Formula  Space group  Functional  Rigidity modulus [GPa]  Modulus of elasticity [GPa]  measured
Be$_{2}$SiO$_{4}$  I$\bar{4}$2d, #122  DFT-r2SCAN  128  317  Be2SiO4 (R-3): shear modulus 98.9 GPa (isotropic average of measured elastic constants)
YAuO$_{2}$  R$\bar{3}$m, #166  DFT-r2SCAN  28  79  -
Na2Cd3SnO6  P3112  DFT-r2SCAN  53  137  -
ordered Sb$_{2}$Se$_{2.25}$S$_{0.75}$  P$\bar{1}$, #2  r2SCAN+rVV10  14  35  -
Sr$_{3}$Nb$_{4}$O$_{8}$Te  C2/m, #12  DFT-PBEsol  56  145  -
TlAgZn2As2Se4S2  I222  DFT-r2SCAN  15  39  -
Cd$_{4}$Si$_{2}$O$_{7}$F$_{2}$  P2$_{1}$/c, #14  DFT-r2SCAN  38  102  -
Mg$_{2}$Cu$_{2}$Be$_{15}$  R$\bar{3}$m, #166  DFT-r2SCAN  84  201  -
PaSn4  P4/mmm  DFT-PBEsol  31  83  -
Mg$_{8}$TiSn$_{7}$N$_{16}$  P1, #1  DFT-r2SCAN  66  170  -
Rh2MnGa  Fm-3m  DFT-r2SCAN  95  246  -
Na$_{2}$W$_{2}$O$_{5}$N  P4/mmm, #123  DFT-r2SCAN  128  324  -
CdAl$_{2}$O$_{4}$  R$\bar{3}$, #148  DFT-r2SCAN  36  98  -
CsAlTe$_{2}$  I4/mcm, #140  r2SCAN+rVV10  12.9  32.1  -
Li$_{5}$Ti$_{8}$O$_{16}$  P1, #1  DFT-r2SCAN  99  248  -
LaMoO$_{4}$  C2/c, #15  r2SCAN+U  55  144  -
BaPd$_{2}$Al$_{2}$  I4/mmm, #139  DFT-r2SCAN  14  37  -
CsTlTi$_{4}$V$_{6}$O$_{24}$  P2$_{1}$, #4  r2SCAN+U  44  111  -
C15 GdFe2  Fd-3m  DFT-r2SCAN  28  77  -
TiV2O7  Pbca  r2SCAN+U  37  89  -
BiInO$_{2}$  R$\bar{3}$m, #166  r2SCAN+rVV10  41  112  -
SrSb$_{4}$Te$_{6}$I$_{2}$  C222$_{1}$, #20  DFT-r2SCAN  9  22  -
ZrB$_{2}$  Cmmm, #65  DFT-r2SCAN  222  512  ZrB2 (P6/mmm): shear modulus 221 GPa, Young's modulus 500 GPa (ceramic, 298 K)
Sr$_{2}$Te$_{7}$O$_{16}$  P1, #1  DFT-r2SCAN  12  31  -